First-principles data

Formula; Space group; System; Functional; Remark; Result; lab value
ordered Ta0.25Nb0.75P; C2; +3% equibiaxial strain in (010); RPBE; -; calculated band gap 0.00 eV; -
Mo2SeTe3; P-6m2; -; LDA; doubtful: the k-points may have missed a band edge, or a crossing of bands; mean electron effective mass 0.65 electron masses; -
GaTe; R3m; -; PET-MAD-S 1.6+D3(BJ) (machine-learned potential); without LO-TO splitting; highest zone-center phonon frequency 292 cm⁻¹; GaTe (C2/m): highest zone-centre phonon 284 cm⁻¹ (Raman scattering)
NiPd2PtSi4; Pm; -; LDA; -; density of states within about 0.2 eV of the Fermi level 0.282 states/eV per atom; -